Calculated properties

| compound | space group | lab value | method | result |
|---|---|---|---|---|
| Zn3Ta2O8 | C2/c | volume = 12.26 Å³/atom (diffraction) | DFT-HSE06 | average volume per atom 12 A^3/atom |
| BaAg2GeTe4 | I222 | - | DFT-HSE06 | calculated band-gap energy 0.1 eV |
| Ca3CdO4 | Cmmm | - | r²SCAN0 | average volume per atom 13 A^3/atom |
| HfTe5 (010) | Cmcm | - | r²SCAN+D4 | surface formation energy 0.1 J/m2 |
| ZrSnO4 | P2/c | - | DFT-PBEsol | formation energy per atom -2.6 eV per atom |
| Ce2SeF4 | R-3m | - | r²SCAN+D4 | calculated band-gap energy 0.9 eV |
| Nb3P2 | Pnma | - | G₀W₀@r²SCAN | G0W0 electron lifetime at 2 eV 6.6 fs; inelastic mean free path of electrons at 2 eV from one-shot GW 1.7 nm; inelastic mean free path of electrons at 5 eV from one-shot GW 0.5 nm; G0W0 hole lifetime at 2 eV 7.5 fs; inelastic scattering length of holes at 2 eV in the G0W0 approximation 1.21 nm |
| LiAgO | I4/mmm | - | Boltzmann equation in r²SCAN | fractional contribution of intermode tunnelling to κ_ph at T = 300 K from the phonon Boltzmann equation in r2SCAN 4.21 %; κ_L,max/κ_L,min at 300 K (r2SCAN, BTE) 1.41; 300 K lattice thermal conductivity (LTC) in the lowest-κ direction from r2SCAN Boltzmann transport calculations 5.15 W/m·K; r2SCAN Boltzmann-equation mean phonon linewidth relative to frequency at 300 K 3.53 %; avg. lattice thermal conductivity (LTC) at 300 K with the r2SCAN meta-GGA 5.85 W/m·K |
| RbNa2HoBr6 | C2 | - | r²SCAN+rVV10 | average volume per atom 36 A^3/atom |
| TlSeS2 | P1 | - | r²SCAN+rVV10 | volumetric mass density 5.14 g/cm³; energy above the convex hull of competing phases 71 meV per atom; cohesive energy 2.92 eV per atom |
| LaAsP4 | P21/m | - | BSE on r²SCAN | P K-edge linear dichroism 0.26 Mb; E_CBM − E_peak for the first P K-edge XANES peak (BSE) -1.0 eV |
| Sm3Co6Sn5 | Immm | - | DFT-PBEsol | B_0 109 GPa |
| CaCdSi2P4 | I-4 | - | DFT-HSE06 | calculated smallest direct gap 1.58 eV; calculated E_g^SOC 1.58 eV |
| Ca2ZrN2 | P-3m1 | - | DFT-r2SCAN | λ⟨ω²⟩ (r2SCAN, with any SOC correction) 401 meV²; ω_log (r2SCAN, with any SOC correction) 32.6 meV |
| Bi3InS6 (11-20) | R3m | - | r²SCAN+rVV10 | surface formation energy 0.6 J/m2 |
| Mn3Ta2O8 | I41/a | - | r²SCAN+U | total magnetic moment per atom 0.0 Bohr magnetons per atom |